{"compound": "YCuS2", "space_group": "Pnma", "method": "r²SCAN", "V/N [Å³ per atom]": 20.7, "experiment": "volume = 21.06 Å³/atom (diffraction)"}
{"compound": "CH2ClI", "space_group": "Pna21", "method": "PET-MAD-S 1.6+D3(BJ) (machine-learned potential)", "remark": "without LO-TO splitting", "maximum zone-center phonon frequency (no LO-TO splitting) [cm^-1]": 3200}
{"compound": "CrFe5Zn2", "space_group": "I4/mmm", "method": "rVV10", "remark": "doubtful", "density of states within about 0.2 eV of the Fermi energy [states/eV per atom]": 0.677, "electron spin polarization in an energy window around E_F [%]": -21.01, "shear modulus (VRH average) [GPa]": 97.21, "E_Hill [GPa]": 243.7, "single-crystal elastic constant C11 [GPa]": 251.5, "single-crystal elastic constant C12 [GPa]": 142.0}
{"compound": "CaLaY2Te4", "space_group": "Imma", "system": "Imma ordering, 62% unlike pairs", "method": "HSE06", "remark": "doubtful: it includes the strain energy of another functional's geometry", "energy relative to the P2/m ordering [meV atom⁻¹]": 19.81}
{"compound": "Ag2TeI6", "space_group": "R-3", "method": "r2SCAN+D3(BJ)", "m_e* [m_0]": 1.54}
{"compound": "MnTiSb2", "space_group": "P-3m1", "system": "cell parameters taken from MnHfSb2", "method": "r²SCAN", "bulk elastic modulus [GPa]": 52}
{"compound": "NaCl-type NpTe", "method": "PBEsol+SOC", "density of states within about 0.2 eV of the Fermi energy [states/eV per atom]": 3.464, "largest local magnetic moment (spin contribution) [μB]": 3.534, "maximum absolute local orbital moment [μB]": 3.389}
{"compound": "A15 V3Co", "system": "biaxially strained by +1% in the (110) plane", "method": "r²SCAN", "density [g/cc]": 7.068, "⟨d_NN⟩ [Å]": 2.378, "shortest V–X distance (X in the first shell) [Å]": 2.309, "d_max from V to its first coordination shell [Å]": 2.858, "perpendicular strain ε_⊥ along the (110) normal [%]": -0.799}
{"compound": "Rh5Ag", "space_group": "Cmmm", "method": "LDA", "density of states within about 0.2 eV of the Fermi energy [states/eV per atom]": 1.753}
{"compound": "LaAg3Al2", "space_group": "P6/mmm", "method": "r²SCAN", "V/N [Å³ per atom]": 20.2, "experiment": "volume = 20.21 Å³/atom (diffraction)"}
{"compound": "Ba4BiTe2Br", "space_group": "I4/mmm", "method": "MS-B86bl", "heat of formation [eV atom⁻¹]": -1.71}
{"compound": "tetradymite-type Bi2Te2Se", "system": "+1.5% axial strain in the [11-20] direction", "method": "rVV10", "strain energy per atom [meV atom⁻¹]": 1.160, "uniaxial stress σ (positive in tension) [GPa]": 0.716}
{"compound": "ScMnPd6", "space_group": "P4/mmm", "method": "PBEsol", "V/N [Å³ per atom]": 14.8}
{"compound": "Gd2C", "space_group": "R-3m", "system": "-3% axial strain in the [0001] direction", "method": "HSE06", "density of states within about 0.2 eV of the Fermi energy [states/eV per atom]": 0.314, "electron spin polarization in an energy window around E_F [%]": 3.91, "largest local magnetic moment (spin contribution) [μB]": 7.185, "strain energy per atom [meV atom⁻¹]": 4.160, "uniaxial stress σ (positive in tension) [GPa]": -2.144}
{"compound": "Fe2Co5Ni5", "space_group": "C2/m", "system": "biaxially strained by +0.5% in the (010) plane", "method": "r²SCAN", "magnetic moment [Bohr magnetons per atom]": 1.52}
{"compound": "Ag2MgSnS4", "space_group": "Ama2", "method": "HSE06", "computed minimum vertical band gap [eV]": 1.453}
{"compound": "La4PtZn2Pd", "space_group": "Pmm2", "method": "HSE06", "density of states within about 0.2 eV of the Fermi energy [states/eV per atom]": 0.796}
{"compound": "chalcopyrite CuGaSe2", "system": "+1.2% [110]/[001] shear strain", "method": "r²SCAN", "strain energy per atom [meV atom⁻¹]": 0.438, "τ [GPa]": 0.527}
{"compound": "Cu3AgZn2Si2Se8", "space_group": "C2", "method": "PBEsol", "hole effective mass m_h* harmonically averaged over directions [m_0]": 0.165}
{"compound": "CaCrCoC2", "space_group": "I-4m2", "method": "PET-OMat-S (machine-learned potential)", "single-crystal elastic constant C44 [GPa]": 19.89, "ν_VRH": 0.285, "polycrystalline longitudinal sound velocity [km/s]": 6.097, "transverse wave speed c_T in a polycrystalline solid [km/s]": 3.345, "Debye temperature from elastic wave velocities [K]": 478.4}
{"compound": "ordered Sc0.5Al0.5N", "space_group": "Cm", "method": "LAK", "heat of formation [eV atom⁻¹]": -1.59}
{"compound": "Fe4PtAl5", "space_group": "P4/mmm", "method": "MACE-MPA-0 (machine-learned potential)", "single-crystal elastic constant C44 [GPa]": 123.8, "ν_VRH": 0.272, "polycrystalline longitudinal sound velocity [km/s]": 5.931, "transverse wave speed c_T in a polycrystalline solid [km/s]": 3.318, "Debye temperature from elastic wave velocities [K]": 477.3}
{"compound": "Cd2Be3Te5", "space_group": "I-4m2", "method": "r²SCAN", "remark": "doubtful", "m_e* [m_0]": 0.64}
{"compound": "CaRhFeP2", "space_group": "I-4m2", "method": "LDA", "density of states within about 0.2 eV of the Fermi energy [states/eV per atom]": 0.487}
{"compound": "Pb3CdTe4", "space_group": "Amm2", "method": "HSE06", "m_e* [m_0]": 0.33}
{"compound": "Nb2Pd3Ag", "space_group": "P4mm", "method": "SevenNet-0 (machine-learned potential)", "remark": "doubtful: the cell is unstable against strain in DFT", "single-crystal elastic constant C11 [GPa]": 168.5, "single-crystal elastic constant C12 [GPa]": 183.1, "single-crystal elastic constant C13 [GPa]": 147.3, "single-crystal elastic constant C33 [GPa]": 201.5, "single-crystal elastic constant C44 [GPa]": 50.70}
{"compound": "ordered SrSe0.5Te0.5", "space_group": "P4/nmm", "method": "PBEsol", "m_e* [m_0]": 0.20}
{"compound": "ordered Hg0.5Zn0.5S0.5Se0.5", "space_group": "R3m", "method": "PBEsol", "lowest zone-center optical phonon frequency (negative if imaginary) [cm^-1]": 32.30}
{"compound": "ordered K2Au2Sn0.5Si0.5", "space_group": "C2", "method": "PET-MAD-S 1.6 (machine-learned potential)", "V/N [Å³ per atom]": 27.9}
{"compound": "LaAlSe2", "space_group": "Cm", "method": "PET-OMat-S (machine-learned potential)", "bulk elastic modulus [GPa]": 52}
{"compound": "CaPbCu4O6", "space_group": "Pmm2", "method": "WC", "remark": "doubtful: it includes the strain energy of another functional's geometry", "heat of formation [eV atom⁻¹]": -1.07}
{"compound": "SnSi5Ge6", "space_group": "C222", "method": "PET-OMat-S (machine-learned potential)", "Debye temperature from elastic wave velocities [K]": 389.1}